| Compound | Symmetry | System | Functional | Remark | Result | expt. |
|---|---|---|---|---|---|---|
| potassium metaniobate (KNbO3) | #6 | As replacing Nb, 1 of 6 replaced | r²SCAN+D3(BJ) | - | energy of substitution 6.8 eV | - |
| Ag6Al | R-3 | neutral Ag-on-Al antisite, 28-atom cell, Al-rich | MACE-MPA-0 (machine-learned potential) | - | E_form 0.3 eV | - |
| MnNi3Ga2 | P-3m1 | (10-10) surface, 10.5 Å film | vdW-DF2 | - | D(E) averaged from about 0.2 eV below to about 0.2 eV above EF 0.644 states/eV per atom; spin polarization ratio near the Fermi energy -21.12 %; maximum local spin moment 3.277 μ_B | - |
| In2AsSb | #122 | - | GGA-PBEsol | - | theoretical E_gap 0.0 eV | InAs0.50Sb0.50 (alloy, zinc blende, F-43m): band gap 0.11 eV (film, 5 K, magneto-infrared transmission) |
| ilmenite-type nickel titanium trioxide | - | - | HISS | not the ground state | magnetization M 0.4 μB per atom | saturation moment per atom 0.446 μB (in a saturating field, 1.5 K, pulsed-field magnetisation) |
| Sc2AgSi2 | #127 | neutral Sc on the Ag site, 30-atom supercell, elemental reference states | BLYP | doubtful: it includes the strain energy of another functional's geometry | E_form -0.2 eV | - |
| Sc5CoAg4 | #123 | (110) surface plane, 4.6 Å thick layer | PBEsol+SOC | doubtful: it includes the strain energy of another functional's geometry | surface energy per unit area 1.2 J/m² | - |
| NbRu3Ge2 | #123 | - | r²SCAN | - | volume 14 Å3/atom | - |
| Ba2As | - | (100) film, about 10 Å thick, with Sr for the outermost Ba | HISS+SOC | - | theoretical E_gap 0.0 eV | - |
| Hf2TaSe4Te2 | #156 | neutral Ta monovacancy, 36-atom supercell | SCAN+rVV10 | - | D(E) averaged from about 0.4 eV below to about 0.4 eV above EF 0.249 states/eV per atom | - |
| PdCuBr6 | #12 | - | HSE06+D3(BJ) | - | maximum local spin moment 0.564 μ_B | - |
| Rh2Sb | #62 | - | N12 | - | D(E) averaged from about 0.4 eV below to about 0.4 eV above EF 0.687 states/eV per atom | - |
| Pb2CdSTe2 | #164 | (11-20) surface plane, 6.5 Å thick layer | HSE06 | - | theoretical E_gap 1.0 eV | - |
| MoVSe2Te2 | #6 | ultrathin sheet, layer count 3 | v2-sregTM | - | D(E) averaged from about 0.2 eV below to about 0.2 eV above EF 0.491 states/eV per atom; spin polarization ratio near the Fermi energy -30.34 %; maximum local spin moment 0.775 μ_B | - |
| thortveitite-type dicalcium diarsenate | - | (110) surface plane, 11.1 Å thick layer | GGA-PBEsol | doubtful: the cells may differ in a second way, such as a distortion that only some of them made, so their differences needn't come from the stated change | surface energy per unit area 0.5 J/m² | - |
| BaNCOI | #62 | - | HSE06 | - | theoretical maximum gap around the Fermi energy 5.652 eV; theoretical electronic gap between occupied and empty levels 5.652 eV | - |
| Ti6CrMn2Ir3 | #65 | - | PET-OMat-S (machine-learned potential) | - | bulk modulus B 199 GPa | - |
| Ca5Bi3O12 | #189 | neutral Ca on the Bi site, 40-atom supercell, elemental reference states | PET-MAD-S 1.6 (machine-learned potential) | - | E_form -1.4 eV | - |
| Cs2TlSb | #11 | (010) surface plane, 4.7 Å thick layer | MS0 | doubtful: it includes the strain energy of another functional's geometry | surface energy per unit area 0.2 J/m² | - |
| indium gallium zinc oxide (InGaZnO4) | #160 | Nb replacing Zn, 1 of 4 replaced | HSE06 | doubtful: it includes the strain energy of another functional's geometry | energy of substitution 0.7 eV | - |
| CoPO4 | Pnma | Ni substituting for Co, 12.5% Ni | HSE06 | not the ground state | cell parameter a 9.576 Å; lattice parameter b 5.854 Å; c 4.801 Å; average nearest-neighbor distance at the 6-coordinate dopant site 1.997 Å; volumetric strain based on volume per atom -1.214 % | - |
| Pd2In3 | #164 | Mn replacing Pd, 1 of 12 replaced | BEEF-vdW | doubtful | D(E) averaged from about 0.4 eV below to about 0.4 eV above EF 0.370 states/eV per atom; spin polarization ratio near the Fermi energy -10.49 % | - |
| IrO2 | P42/mnm | (101) surface, 5.2 Å film | r²SCAN | - | mean nearest-neighbour distance 1.909 Å; slab thickness d between the centres of the outermost atoms 4.075 Å; minimum atomic pair distance r_min 1.879 Å | - |
| rock-salt indium(II) selenide | #225 | W replacing In, 1 of 16 replaced | HSE06 | - | D(E) averaged from about 0.4 eV below to about 0.4 eV above EF 0.330 states/eV per atom | - |
| SnGeBi2Te5 | #160 | neutral Ge monovacancy, 36-atom supercell | HSE06 | - | theoretical maximum gap around the Fermi energy 0.297 eV; theoretical electronic gap between occupied and empty levels 0.073 eV | - |
| Ta4AlC3 | P63/mmc | O substituting for C (site 2 of 2), 4.17% O | rev-vdW-DF2 | - | D(E) averaged from about 0.4 eV below to about 0.4 eV above EF 0.334 states/eV per atom | - |
| NbCo5 | Cmmm | - | r²SCAN | - | cell parameter a 3.564 Å; lattice parameter b 11.02 Å; c 3.577 Å; density 9.165 g cm⁻³; mean nearest-neighbour distance 2.459 Å; minimum atomic pair distance r_min 2.422 Å | - |
| VW2Ge3Si3 | I4mm | (110) surface, 6.8 Å film | HSE06 | - | theoretical E_gap 0.0 eV | - |
| MgZrSe2 | #194 | (11-20) surface plane, 9.3 Å thick layer | SG4 | - | electron work function 3.5 eV | - |
| Mo4ReS9Te | Cm | - | MACE-MPA-0 (machine-learned potential) | doubtful: it includes the strain energy of another functional's geometry | heat of formation -0.7 eV atom⁻¹ | - |
| YHfN2 | R-3m | - | r²SCAN+SOC | - | volume 13 Å3/atom | - |
| HgB2SnO6 | #148 | neutral O monovacancy, 40-atom supercell | HSE06 | - | theoretical maximum gap around the Fermi energy 2.708 eV; theoretical electronic gap between occupied and empty levels 2.708 eV | - |